First-principles data

CsH2PO2 (Pnma) was studied in r²SCAN, where its volume equals 18.5 Å³ per atom. Experimentally, it has a volume of 18.31 Å³/atom (298 K, diffraction).
aluminum monoselenide (AlSe) (R3m) was studied in r2SCAN+rVV10, where its shear modulus equals 19 GPa and its Young's modulus equals 47 GPa.
Within r²SCAN, Sn₄Ni₁₅V (P4/mmm) is found to have a density of 9.57 g/cm³, an energy above competing phases of 4 meV/atom, a cohesive energy of 4.52 eV/atom and a states at Fermi level of 0.24 per eV per atom.
Within r²SCAN, Ni₈La₁₅O₃₂ (Cm) (remark: the magnetic order is undecided) is found to have a net magnetic moment of 0.16 μB per atom.